{"formula": "orthorhombic SnSiO4", "sg": "Cmmm", "xc": "LAK", "theoretical minimum vertical band gap [eV]": 3.350}
{"formula": "rhombohedral Ga4AlP5(11-20)", "sg": "R3m", "case": "5.8-Å-thick slab", "xc": "HSE03", "theoretical minimum vertical band gap [eV]": 1.009}
{"formula": "trigonal GaAlAs2", "sg": "P3m1", "xc": "r²SCAN", "theoretical minimum vertical band gap [eV]": 1.448}
{"formula": "rhombohedral Ga2NP(11-20)", "sg": "R3m", "case": "3.6-Å-thick slab", "xc": "PBE", "theoretical minimum vertical band gap [eV]": 2.483}
{"formula": "HfPt2Se6", "sg": "C2/m", "case": "sheet, 1 layer", "xc": "PBE+D3(BJ)", "theoretical minimum vertical band gap [eV]": 0.972}
{"formula": "tetragonal Y2O2Te", "sg": "I4/mmm", "xc": "HSE06", "theoretical minimum vertical band gap [eV]": 3.124}
{"formula": "2H-AlP(10-10)", "case": "13.4-Å-thick slab", "xc": "r²SCAN", "theoretical minimum vertical band gap [eV]": 2.290, "lab value": "bulk AlP (zincblende, F-43m): smallest direct gap 3.58 eV (300 K)"}
{"formula": "Ga2TeSe", "sg": "R3m", "case": "sheet, 2 layers", "xc": "PBEsol+D3(BJ)", "theoretical minimum vertical band gap [eV]": 0.907, "lab value": "GaTe0.5Se0.5 (alloy, monoclinic, C2/m): band gap 1.8 eV (nanostructure, photoluminescence)"}
{"formula": "rhombohedral ScAlN2(11-20)", "sg": "R-3m", "case": "6.1-Å-thick slab", "xc": "BLYP", "theoretical minimum vertical band gap [eV]": 1.795}
{"formula": "diamond-cubic Ge", "sg": "Fd-3m", "case": "(001) surface, 18.7 Å film, hydrogen-capped", "xc": "rSCAN", "theoretical minimum vertical band gap [eV]": 0.700}
{"formula": "La4N2Se3", "sg": "Pnnm", "case": "(100) surface, 14.4 Å film", "xc": "HSEsol", "theoretical minimum vertical band gap [eV]": 1.149}
{"formula": "orthorhombic Ta2O5(010)", "sg": "Pmmn", "case": "19.7-Å-thick slab", "xc": "HSEsol", "theoretical minimum vertical band gap [eV]": 3.438, "lab value": "bulk Ta2O5 (Amm2): band gap 4.0 eV (powder, diffuse reflectance)"}
{"formula": "orthorhombic Cd3SSe2(100)", "sg": "Imm2", "case": "6.5-Å-thick slab", "xc": "PBE", "theoretical minimum vertical band gap [eV]": 1.544}
{"formula": "α-Sn", "sg": "Fd-3m", "case": "(111) surface, 11.3 Å film, hydrogen-capped", "xc": "PBEsol", "remark": "doubtful: the gap is so narrow that the bands may be crossed or inverted", "theoretical minimum vertical band gap [eV]": 0.102, "lab value": "bulk Sn (α (gray tin), Fd-3m): band gap 0.0 eV (zero-gap)"}
{"formula": "MgHg2S2Se", "sg": "P3m1", "case": "(11-20) surface, 6.3 Å film", "xc": "HSE06", "theoretical minimum vertical band gap [eV]": 2.269}
{"formula": "zinc-blende TiC", "sg": "F-43m", "case": "(110) surface, 8.3 Å film", "xc": "LAK", "theoretical minimum vertical band gap [eV]": 0.611}